First-principles data

We ran G0W0 and the Bethe-Salpeter equation, for the lowest exciton, which may be dark or indirect on Cs2Ba3P4O14 in P2_12_12_1, orthorhombic (using the r²SCAN-relaxed structure) and found that its calculated optical gap is 7.24 eV.
We ran r2SCAN+rVV10 with independent particles and HSE06's gap, where absorption reaches 1 per μm on cesium copper iodide (Cs3Cu2I5) in Pnma, orthorhombic (geometry optimized at the r²SCAN+rVV10 level) and found that its calculated optical gap is 4.04 eV. In experiments on Cs3Cu2I5 (Pnma), the band gap is 3.8 eV (single crystal).
We ran r2SCAN+rVV10 with independent particles and r2SCAN+rVV10's gap, where absorption reaches 1 per μm on NaCl-type KBr (geometry optimized at the r²SCAN+rVV10 level) and found that its calculated optical gap is 5.07 eV. Experiment gives it an optical gap of 6.7 eV (lowest absorption peak).
We ran G0W0 and the Bethe-Salpeter equation, for the lowest exciton, which may be dark or indirect on olivine-type Cd2GeO4 in Pnma (on the r2SCAN structure) and found that its calculated optical gap is 3.01 eV. As measured, Cd2GeO4 (Pnma) has a band gap of 3.15 eV (powder, photoelectrolysis spectra).
We ran r2SCAN with independent particles and HSE06's gap, where absorption reaches 1 per μm on lithium oxide (Li2O) in Fm-3m, cubic (using the r²SCAN-relaxed structure) (remark: by direct transitions alone, 0.51 eV above the indirect gap) and found that its calculated optical gap is 7.16 eV. In experiments on it, the band gap is 8.0 eV (single crystal).
We ran G0W0 and the Bethe-Salpeter equation, for the lowest exciton, which may be dark or indirect on wolframite TaInO4 in P2/c, monoclinic (using the r²SCAN-relaxed structure) (remark: estimated for the indirect exciton, with the direct one at 5.25 eV) and found that its calculated optical gap is 5.05 eV.
When Bi12GeO20 in I23, cubic (using the r²SCAN-relaxed structure) is calculated with r2SCAN with independent particles and G0W0's gap, where absorption reaches 1 per μm (remark: by direct transitions alone, 0.35 eV above the indirect gap), the calculated optical gap is 4.18 eV. Experimentally, Bi12GeO20 (I23) has an optical gap of 3.0 eV (absorption edge, approximate).
When rock-salt SrSe (geometry optimized at the r²SCAN+rVV10 level) is calculated with r2SCAN+rVV10 with independent particles and HSE06's gap, where absorption reaches 1 per μm (remark: by direct transitions alone, 0.64 eV above the indirect gap), the calculated optical gap is 3.71 eV. Experimentally, it has a band gap of 3.81 eV (NaCl structure, 2 K, indirect, X-Gamma).
When KNb3O8 in Cmcm (on the r2SCAN structure) is calculated with G0W0 and the Bethe-Salpeter equation, for the lowest exciton, which may be dark or indirect (remark: estimated for the indirect exciton, with the direct one at 4.03 eV), the calculated optical gap is 3.82 eV. When it is measured, the optical gap is 3.7 eV (at an unstated temperature, on a powder).
When zinc-blende ZnTe (geometry optimized at the r²SCAN+rVV10 level) is calculated with r2SCAN+rVV10 with independent particles and HSE06's gap, where absorption reaches 1 per μm, the calculated optical gap is 2.36 eV. Measurements on it find a band gap of 2.25 eV (sphalerite, at Γ).
We ran G0W0 and the Bethe-Salpeter equation, for the lowest exciton, which may be dark or indirect on cubic double perovskite WZnBa2O6 (using the r²SCAN-relaxed structure) and found that its calculated optical gap is 3.90 eV.
We ran G0W0 and the Wannier-Mott model, for the lowest exciton, which may be dark or indirect on Ba2In2Se5 in Pbca (on the r2SCAN+rVV10 structure) (remark: with the binding by the Wannier–Mott model) and found that its calculated optical gap is 2.76 eV.
When α-Bi2Te3 (geometry optimized at the r²SCAN+rVV10 level) is calculated with r2SCAN+rVV10 with independent particles and HSE06's gap, where absorption reaches 1 per μm, the calculated optical gap is 1.09 eV. Experimentally, Bi2Te3 (R-3m) has a band gap of 0.15 eV (300 K).
We ran r2SCAN+rVV10 with independent particles and HSE06's gap, where absorption reaches 1 per μm on SrCd2Sb2 in P-3m1 (on the r2SCAN+rVV10 structure) and found that its calculated optical gap is 0.85 eV.
We ran r2SCAN with spin-orbit coupling, by independent particles and with the shift to HSE06's gap, where absorption reaches 1 per μm on rock-salt CsF in Fm-3m (on the r2SCAN structure) (remark: by direct transitions alone, 0.54 eV above the indirect gap) and found that its calculated optical gap is 7.78 eV. When it is measured, the band gap is 9.9 eV (rocksalt).
When barium gallium selenide (BaGa4Se7) in Pc, monoclinic (geometry optimized at the r²SCAN+rVV10 level) is calculated with G0W0 and the Wannier-Mott model, for the lowest exciton, which may be dark or indirect (remark: with the binding by the Wannier–Mott model), the calculated optical gap is 3.03 eV. As measured, it has a band gap of 2.64 eV.